compound & space group & system & observed & method & remark & result \\
\hline
CaCSbF & Pm & - & - & PET-MAD, harmonic, on a structure that the potential relaxed and DFT didn't & - & lowest Γ-point optical phonon frequency from a machine-learned potential (negative if imaginary) 5 cm⁻¹; highest zone-centre mode wavenumber from an ML force field neglecting LO/TO splitting 1510 cm⁻¹; phonon ω$_{min}$ over cell-doubling q (ML potential, < 0 if imaginary) 1 cm⁻¹; imaginary soft-mode frequency from an ML potential (most negative value, 0 if none) 0 cm⁻¹; highest phonon frequency from a machine-learned interatomic potential 1556 cm⁻¹; MLIP-predicted mean phonon wavenumber 351 cm⁻¹ \\
(11$\bar{2}$0) strontium arsenide surface & R$\bar{3}$c & - & - & DFT-r2SCAN & - & surface energy per unit area 0.66 J/m^2 \\
SnMoO$_5$ & P2$_1$ & - & - & r2SCAN+rVV10 & - & atomic volume 11.9 Å³/atom \\
Sr4Tc5O15 & R-3m & (01-12) surface & - & DFT-r2SCAN & - & vacuum work function 3.80 eV \\
Ba$_7$ScHf$_6$O$_{20}$(OH) & P1 & - & - & DFT-r2SCAN & - & ρ 7.81 g cm⁻³; E$_{hull}$ (compound itself excluded from the hull) 12 meV/atom; cohesive energy per atom 6.81 eV/atom \\
(11$\bar{2}$0) wurtzite mercury selenide surface & P6$_3$mc & - & - & DFT-r2SCAN & - & surface energy per unit area 0.16 J/m^2 \\
V$_2$CrMn$_4$Ga & I4/mmm & double counting: fixed, kelvin: 600 & - & PBEsol+DMFT at 600 K with a fixed double counting, paramagnetic & - & computed paramagnetic-phase band gap from dynamical mean-field theory 0.0 eV; ratio of the DMFT effective mass to the band mass 2.80; γ$_{DMFT}$ per f.u. 73.2 mJ/(mol K²); largest long-lived local moment along one axis in paramagnetic DMFT 1.50 μ_B; largest instantaneous local magnetic moment along one axis from DMFT 2.65 μ_B \\
Hf$_4$PtSi$_5$ & C2/m & - & - & DFT-r2SCAN & - & ρ 10.60 g cm⁻³; E$_{hull}$ (compound itself excluded from the hull) 44 meV/atom; cohesive energy per atom 6.27 eV/atom; DOS at the Fermi level 0.26 per eV per atom \\
V$_2$MoS$_6$ & P6$_3$/mmc & - & - & r2SCAN+rVV10 & the magnetic order is undecided & highest magnetic moment on any atom 0.96 μ_B; μ_0M_s 0.14 T; abs((N_↑ − N_↓)/(N_↑ + N_↓)) at E$_F$ 6 %; energy gain of the FM state over the most stable alternative spin configuration 0.0 meV per magnetic atom \\
Zn$_3$O$_2$Te & Cc & - & - & r2SCAN+rVV10 & - & ρ 6.23 g cm⁻³; E$_{hull}$ (compound itself excluded from the hull) 203 meV/atom; cohesive energy per atom 3.29 eV/atom \\
barium carbonate & P$\bar{6}$c2 & - & BaCO3 (Pnma): volume = 15.23 Å³/atom (diffraction) & DFT-r2SCAN & - & atomic volume 18.4 Å³/atom \\
(110) LiNbRu$_2$ surface & Fm$\bar{3}$m & - & - & DFT-r2SCAN & - & surface energy per unit area 2.18 J/m^2 \\